Computed values

When tetragonal VWO$_5$ (P4/nmm) is calculated with PBE, the largest site-resolved magnetic moment is 0.56 μ_B, the spontaneous magnetization is 0.00 T and the energy advantage of parallel spin alignment over the best alternative arrangement is -50 meV per magnetic atom.
We ran r2SCAN+rVV10 on cubic LiMn$_3$VN$_4$ (P$\bar{4}$3m) and found that its largest site-resolved magnetic moment is 3.49 μ_B, its spontaneous magnetization is 0.00 T and its energy advantage of parallel spin alignment over the best alternative arrangement is -223 meV per magnetic atom.
When orthorhombic Ag$_2$Fe$_3$O$_2$F$_7$ (Ima2) is calculated with r2SCAN+U, the largest site-resolved magnetic moment is 3.85 μ_B and the energy advantage of parallel spin alignment over the best alternative arrangement is -236 meV per magnetic atom.
When orthorhombic NaVF$_3$ (Fddd) is calculated with r2SCAN+rVV10, the largest site-resolved magnetic moment is 2.24 μ_B, the spontaneous magnetization is 0.00 T and the energy advantage of parallel spin alignment over the best alternative arrangement is -24.4 meV per magnetic atom.
Experimentally, CuCl2 (C2/m) has an ordered moment of 0.5 μB (for Cu, at 2 K, by neutron diffraction, on a powder). We ran r2SCAN+rVV10 on CuCl2 (Pca21) and found that its largest site-resolved magnetic moment is 0.58 μ_B, its spontaneous magnetization is 0.00 T and its energy advantage of parallel spin alignment over the best alternative arrangement is -2 meV per magnetic atom.
We ran r2SCAN+U on monoclinic Fe$_2$V$_3$O$_8$ (Cm) and found that its largest site-resolved magnetic moment is 3.92 μ_B, its spontaneous magnetization is 0.00 T and its energy advantage of parallel spin alignment over the best alternative arrangement is -92 meV per magnetic atom.
We ran r²SCAN on rhombohedral Co$_6$H (R$\bar{3}$m) and found that its largest site-resolved magnetic moment is 1.99 μ_B, its spontaneous magnetization is 1.87 T, its absolute spin polarisation at the Fermi level is 69 % and its energy advantage of parallel spin alignment over the best alternative arrangement is 20 meV per magnetic atom.
Measurements on EuCuSb (P63/mmc) find a saturation moment per atom of 2.067 μB (hexagonal ABC-type layered, single crystal, 2 K, magnetisation). When hexagonal EuCuSb (P6$_3$/mmc) is calculated with r²SCAN, the largest site-resolved magnetic moment is 6.88 μ_B, the spontaneous magnetization is 1.10 T, the absolute spin polarisation at the Fermi level is 95 % and the energy advantage of parallel spin alignment over the best alternative arrangement is 9 meV per magnetic atom.
When cubic potassium hexafluoromanganate is calculated with PBE, the largest site-resolved magnetic moment is 2.38 μ_B, the spontaneous magnetization is 0.00 T and the energy advantage of parallel spin alignment over the best alternative arrangement is -1 meV per magnetic atom.
We ran HSE06 on orthorhombic CsAgPO$_4$ (Cmme) and found that its largest site-resolved magnetic moment is 0.48 μ_B, its spontaneous magnetization is 0.00 T and its energy advantage of parallel spin alignment over the best alternative arrangement is -51 meV per magnetic atom.
When monoclinic SrNi$_3$O$_6$ (Cm) is calculated with r2SCAN+rVV10, the largest site-resolved magnetic moment is 1.57 μ_B, the spontaneous magnetization is 0.00 T and the energy advantage of parallel spin alignment over the best alternative arrangement is -6 meV per magnetic atom.
When tetragonal Mo$_2$ClF$_5$ (I4$_1$md) is calculated with r2SCAN+U, the largest site-resolved magnetic moment is 1.73 μ_B, the spontaneous magnetization is 0.00 T and the energy advantage of parallel spin alignment over the best alternative arrangement is -23 meV per magnetic atom.